Compound & Space group & Case & Method & Remark & Calculated band gap [eV] & measured \\
\hline
trigonal selenium & - & - & rev-vdW-DF2 & - & 0.46 & band gap 1.86 eV \\
KAgTa$_2$O$_6$ & R32 & - & HSE06@PBE & - & 3.97 & - \\
ordered Ge$_{0.25}$Si$_{0.75}$O$_2$ & C2 & - & r2SCAN & - & 5.55 & - \\
Ru$_6$Ge$_2$Si & P$\bar{6}$ & (0001) biaxial strain, ε = -1% & PW91 & - & 0.00 & - \\
TiSn3S4Se4 & C2/m & +2.4% uniaxial strain along [001], other dimensions held & PBEsol & doubtful: the gap is so narrow that the bands may be crossed or inverted & 0.05 & - \\
AgAsO$_2$ & C2 & +1.5% axial strain in the [001] direction & PW91 & - & 2.25 & - \\
ordered Hf$_{0.5}$Ti$_{0.5}$Si$_2$ & Amm2 & applied [010]–[100] shear of +3.6% & r2SCAN+rVV10 & - & 0.00 & - \\
ordered Ga$_{1.5}$Al$_{0.5}$O$_3$ & R3 & +3.6% uniaxial deformation along [11$\bar{2}$0], cell otherwise fixed & PBEsol & - & 2.86 & Ga1.5Al0.5O3 (alloy, monoclinic beta, C2/m): band gap 5.15 eV (film, XPS energy loss onset) \\
LaLuAl2O6 & I-42m & -1% uniaxial strain along [110] & r2SCAN0+D4 & - & 6.42 & - \\
ordered CuIn$_{0.5}$Ga$_{0.5}$O$_2$ & C2/m & under 2.5 GPa & mBJ & - & 0.96 & - \\
tetragonal PbTiO3 & P4mm & -1.5% uniaxial strain along [001] & PBE0 & - & 3.90 & - \\
LaH2F & P6/mmm & - & HSE06@PBE & - & 3.25 & - \\